When CuNbO3F [P-1] is calculated with r2SCAN+U, the calculated Kane energy of the transition across the least direct gap is 0.02 eV, the calculated height of the onset of absorption above the band gap is 0.09 eV, the birefringence at 589 nm is 0.348 and the refractive index at 589 nm is 2.25.

When ScPtSi [Pnma] is calculated with DFT (r2SCAN), the shear modulus is 68 GPa and the Young's modulus is 178 GPa.

We ran r2SCAN+rVV10 on SrPdTeO6 [P-31c] and found that its volume is 13.9 Å³/atom.

When BeCdGe₂As₄ [I-42m] is calculated with r2SCAN+rVV10, the density is 5.33 g/cm³, the energy above competing phases is 48 meV/atom and the cohesive energy is 3.34 eV/atom.

When Mo₄GaAlC₂ [P-6m2] is calculated with r2SCAN, at 300 K with vibrations, the volume at 300 K with vibrations by r2SCAN is 13.35 Å³ per atom.

We ran r2SCAN+rVV10 on Ca₂Sc₂Sn₂O [I4/mmm] and found that its shear modulus is 44 GPa and its Young's modulus is 108 GPa.

When the (103) surface plane of Rh₂UO₆ [P4₂/mnm] is calculated with DFT (r2SCAN), the surface energy is 1.62 J/m2.

When Co3B2 [P4/mbm] is calculated with DFT (r2SCAN), the density is 7.91 g/cm³, the energy above competing phases is 112 meV/atom, the cohesive energy is 5.40 eV/atom and the states at Fermi level is 0.55 per eV per atom.

We ran DFT (r2SCAN) on Bi2O2Se [I4/mmm] and found that its formation energy is -1.05 eV/atom. In experiments on it, the formation enthalpy is -437.7 kJ/mol (298 K, temperature dependence of measured decomposition pressure).

When Cu5O2(AsO4)2 [P-1] is calculated with r2SCAN+U, the strength of the strongest infrared line is 1390 km/mol per formula unit, the strength per volume of all the infrared lines is 47.97 km/mol per Å³, the share of the strongest infrared line in the strength of all is 15 % and the highest vibration at Γ, without the longitudinal shift is 836 cm⁻¹.

When Mg₄FeRh₅ [P4/mmm] is calculated with DFT (r2SCAN), the largest atomic moment is 3.46 μB, the magnetisation is 0.37 T, the size of the spin polarisation at Fermi level is 3 % and the lead of parallel spins over the best other order is 17 meV per magnetic atom.

We ran r2SCAN, from the elastic constants on Cd₂BeO₃ [Cmc2₁] and found that its longitudinal sound speed of a polycrystal is 5.48 km/s, its shear sound speed of a polycrystal is 2.55 km/s and its Debye temperature from the elastic constants is 373 K.

We ran hybrid DFT (HSE06) on ZnMn₂O₄ [I4₁/amd] and found that its calculated band gap is 3.02 eV. In the lab, it shows a band gap of 1.7 eV (spinel, p-type).

When Sr₃(BO₃)P [P6₃/mmc] is calculated with hybrid DFT (HSE06), the lattice thermal conductivity in its best direction at 300 K by the Boltzmann equation in HSE06 is 2.70 W/(m K).

We ran DFT (r2SCAN) on MAX-phase Mn₂GaC and found that its net magnetic moment is 0.00 μB/atom.

We ran DFT (r2SCAN) on Ta2Nb5Mo4 [C2/m] and found that its net magnetic moment is 0.00 μB/atom.

We ran AMSET without the carriers' screening of phonons (r2SCAN's bands fitted to HSE06's, with spin-orbit coupling) on InTe [P6₃/mmc] and found that its share of polar phonons in the pure crystal's scattering of electrons at 600 K is 92 %, its ratio of the best axis's peak power factor with electrons at 600 K by AMSET to the worst axis's at that doping is 1.3, its peak power factor with electrons at 600 K by AMSET along the best axis is 28.4 μW/(cm K²), its conductivity with 10¹⁹ electrons per cm³ at 600 K by AMSET is 128 S/cm and its mobility with 10¹⁹ electrons per cm³ at 600 K by AMSET is 80 cm²/(V s).

When WSe₂ [R3m] is calculated with PBEsol, with HSE06's band energies, the acoustic phonons' share of the electrons' resistance, to the nearest 5% is 45 %, the momentum relaxation time of electrons is 320 fs, the electron mobility from full matrix elements, along the best axis is 1600 cm²/(V s), the size of the Seebeck coefficient with 10¹⁸ electrons per cm³, by that model is 420 μV/K, the electrons' density-of-states mass on HSE06's bands is 0.89 mₑ and the acoustic phonons' share of the holes' resistance, to the nearest 5% is 60 %.

When LiPd₆Al [Fm-3m] is calculated with DFT (r2SCAN), the phonon-limited resistivity at 300 K along the best direction in r2SCAN is 24.14 μΩ cm, the ratio of the highest to the lowest resistivity by direction in r2SCAN is 1.00, the phonon-limited resistivity at 77 K by Ziman's formula in r2SCAN is 4.84 μΩ cm, the rise of the phonon-limited resistivity with temperature at 300 K is 0.348 % per K, the Drude lifetime of the electrons at 300 K in r2SCAN is 10.4 fs and the plasma energy in r2SCAN is 4.41 eV.

When Sr₃Ta₄O₁₂ [Im-3m] is calculated with DFT (r2SCAN), the contrast of the reflectance between polarisations at 633 nm is 0 points and the redness a* less yellowness b* is 55.9.

We ran DFT (r2SCAN) on FeCoP [Pnma] and found that its shear modulus is 107 GPa and its Young's modulus is 270 GPa.

When orthorhombic YNiO₃ perovskite (gap: own, wavelength: 365, period: 100, width: 30, height: 150) is calculated with r2SCAN, with independent particles, the film's refractive index n at 365 nm is 1.88 and the film's extinction coefficient k at 365 nm is 0.92.

When Tm₃Ru [Pnma] is calculated with DFT (r2SCAN), the density is 10.14 g/cm³, the energy above competing phases is -16 meV/atom and the states at Fermi level is 0.54 per eV per atom.

When skutterudite Rh₂Ge₃Se₃ is calculated with DFT (r2SCAN), the net magnetic moment is 0.00 μB/atom.

We ran DFT (r2SCAN) on Sc₄GaS₂ [Cmcm] and found that its volume is 19.6 Å³/atom.

When CrUO₄ [Pbcn] is calculated with Boltzmann equation in r2SCAN, the share of the lattice thermal conductivity that is tunnelling between modes at 300 K by the Boltzmann equation in r2SCAN is 2.64 % and the mean width of the phonons, as a share of their frequency, at 300 K by the Boltzmann equation in r2SCAN is 0.95 %.

When the (021) surface of Co19Si8B4 [C2] is calculated with DFT (r2SCAN), the surface energy is 2.38 J/m2.

We ran DFT-PBEsol on Rb₃Ta(O₂)₄ [I-42m] and found that its calculated band gap is 3.27 eV.

We ran hybrid DFT (HSE06) on chalcopyrite CdSnP2 [I-42d] and found that its lattice thermal conductivity along a at 300 K by the Boltzmann equation in HSE06 is 19.20 W/(m K), its lattice thermal conductivity along b at 300 K by the Boltzmann equation in HSE06 is 19.20 W/(m K), its lattice thermal conductivity along c at 300 K by the Boltzmann equation in HSE06 is 20.26 W/(m K), its free path beyond which half of the heat is carried at 300 K by the Boltzmann equation in HSE06 is 393.6 nm, its mean lattice thermal conductivity with one isotope of each element at 300 K by the Boltzmann equation in HSE06 is 20.44 W/(m K) and its share of the heat-carrying phonons' scattering that is by four-phonon collisions at 300 K by the Boltzmann equation in HSE06 is 15.0 %. Measurements on it find a thermal conductivity of 14 W/(m K) (chalcopyrite, 300 K).

When Sm₄RhIn [F-43m] is calculated with anisotropic Eliashberg theory in r2SCAN, the superconducting temperature by anisotropic Eliashberg theory in r2SCAN is 0.4 K.

We ran DFT-PBEsol on the (101) surface of MgTiIn2 [P4/mmm] and found that its surface energy is 1.19 J/m2.

We ran DFT (r2SCAN) on LiTi₄N₅ [C2/m] and found that its resistivity at 300 K of a square wire 8 nm wide in r2SCAN, with any correction for spin-orbit coupling is 47.9 μΩ cm, its Drude lifetime of the electrons at 300 K in r2SCAN, with any correction for spin-orbit coupling is 8.1 fs, its phonon-limited resistivity at 77 K by Ziman's formula in r2SCAN, with any correction for spin-orbit coupling is 1.77 μΩ cm, its plasma energy in r2SCAN, with any correction for spin-orbit coupling is 4.36 eV, its rise of the phonon-limited resistivity with temperature at 300 K in r2SCAN, with any correction for spin-orbit coupling is 0.473 % per K and its ratio of the highest to the lowest resistivity by direction in r2SCAN, with any correction for spin-orbit coupling is 1.20.